Computed values

Au3SbS3 [R3c], temperature: 600, bands: hse06, carriers: electrons, doping: 19 by r²SCAN's bands fitted to HSE06's (with spin-orbit coupling) → bandgap of the input band structure (HSE06 with SOC) 1.65 eV
orthorhombic Ba1 Po3 Zr1 [Pnma] by r²SCAN+rVV10 → shear modulus 20 GPa, elastic modulus (E) 50 GPa
TlPbAl3SiO8 [Pc], temperature: 300 by HSE06 hybrid DFT → HSE06 lattice thermal conductivity along the most conductive direction at 300 K 1.48 W m-1 K-1, mean lattice contribution to the thermal conductivity at 300 K with all elements monoisotopic (Boltzmann equation, HSE06) 1.38 W m-1 K-1, four-phonon scattering fraction for heat-carrying phonons at 300 K (BTE, HSE06) 23.4 %, phonon mean free path at 50% cumulative lattice thermal conductivity at 300 K (BTE, HSE06) 1.3 nm, HSE06 lattice thermal conductivity in the a direction at 300 K from the phonon BTE 1.40 W m-1 K-1, κ_ph,b (300 K, HSE06 BTE) 1.48 W m-1 K-1
monoclinic Bi2 Cs2 Nb1 O12 Rb1 V2 [C2/c], temperature: 300, mass of: Rb, mass: 132.9 by Boltzmann equation in r²SCAN, with Rb's mass set to 132.9 → directionally averaged κ_L at 300 K from the r2SCAN phonon BTE with one element's mass altered 0.87 W m-1 K-1, phonon thermal conductivity κ_ph in the highest-κ direction at 300 K, from the Boltzmann equation with r2SCAN and a modified mass for one element 1.11 W m-1 K-1, smallest principal component of the lattice thermal conductivity tensor at 300 K from the Boltzmann transport equation with r²SCAN and a modified mass for one element 0.73 W m-1 K-1, ratio of κ_ph along the most conductive direction to that along the least conductive at 300 K with one element assigned a different mass (Boltzmann transport, r²SCAN meta-GGA) 1.52, r2SCAN BTE isotope-pure κ_ph at T = 300 K, averaged over directions, with one element assigned a different mass 0.87 W m-1 K-1, average frequency-normalised phonon broadening at 300 K from Boltzmann transport in r2SCAN with a modified mass for one element 4.65 %
monoclinic titanium tin oxide Ti₉Sn₄O₂₆ [C2/m] by B3LYP → theoretical minimum direct band gap 4.06 eV, theoretical energy gap including spin-orbit interaction 4.07 eV, mass density 4.69 g cm⁻³, energy relative to the most stable decomposition products 79 meV per atom
WC-type niobium nitride by GGA-PBEsol → resistivity of a square wire of width 8 nm at 300 K 78.1 μΩ cm
hexagonal lutetium phosphate (LuPO₄) [P6₂22] by r2SCAN meta-GGA → ΔH_f -3.19 eV atom⁻¹ [experiment: LuPO4 (I41/amd): formation enthalpy = -1956 kJ/mol, or -3.378 eV/atom (powder, 298.15 K, oxide-melt solution calorimetry)]
orthorhombic calcium pyroarsenate (Ca₂As₂O₇) [Imma] by a calculation of effective masses (r²SCAN on HSE06's structure, without spin-orbit coupling) → magnitude of the exchange splitting of the conduction band edge 0.00 eV, vertical energy gap from the conduction band edge to the next band up 3.44 eV, closest approach in energy of the top valence band to the next lower band around the VBM 0.16 eV, minimum eigenvalue of the hole effective-mass tensor 1.41 m₀, m_h* along the heaviest direction 5.69 m₀, splitting between the spin-up and spin-down valence band maxima 0.00 eV
tetragonal cadmium chromium telluride CdCr₂Te₃ (1 0 0) surface [I4̄m2] by r²SCAN+rVV10 → work function 4.95 eV
orthorhombic potassium copper vanadium telluride KCu₂VTe₄ [Ama2], temperature: 600, bands: hse06, carriers: holes, doping: 19 by AMSET without the carriers' screening of phonons (r²SCAN's bands fitted to HSE06's, with spin-orbit coupling) → p-type carrier mobility at 600 K computed with AMSET 9 cm2/V·s, hole mobility μ_h at 600 K along the second-highest-mobility axis (AMSET) 9 cm2/V·s, relative contribution of polar optical phonons to hole scattering in the pure crystal at 600 K 97 %, 1/τ_POP (holes, pure crystal, 600 K) 220.9 per ps, hole drift mobility μ computed using AMSET at a carrier density of 10¹⁹ cm⁻³ and 600 K 8 cm2/V·s, hole conductivity σ_p from AMSET (10¹⁹ holes/cm³, 600 K) 14 S/cm
tetragonal cesium rhodium phosphide CsRh₂P₂ [I4/mmm] by r2SCAN meta-GGA → mass density 5.96 g cm⁻³, energy relative to the most stable decomposition products -115 meV per atom, energy of cohesion 4.54 eV atom⁻¹, DOS at the Fermi level 0.27 per eV per atom
monoclinic lithium uranium sulfide Li₅US₅ [C2/m] by HSE06, on the structure from r²SCAN, of the electrons alone, at long wavelengths → birefringence magnitude 0.101, index of refraction (n) 2.209
K5Cu3O4 [P21] by r²SCAN+U → volume per atom 20.4 Å³/atom
hexagonal titanium rhenium nitride TiRe₄N₃ [P6₃/mmc] by r2SCAN meta-GGA → volume per atom 10.9 Å³/atom
rhombohedral Bi2 Ge1 S4 (0001) surface [R3̄m] by r²SCAN+D4 → IP 6.29 eV
orthorhombic tungsten aluminum boride W₄Al₃B₄ [Immm] by r²SCAN+rVV10 → mean linear thermal expansion coefficient at 300 K within the full quasi-harmonic approximation (r2SCAN) 6.2 ×10⁻⁶ K⁻¹, percentage of the positive CTE contribution offset by negative-Grüneisen modes at 300 K (r2SCAN) 0.00 %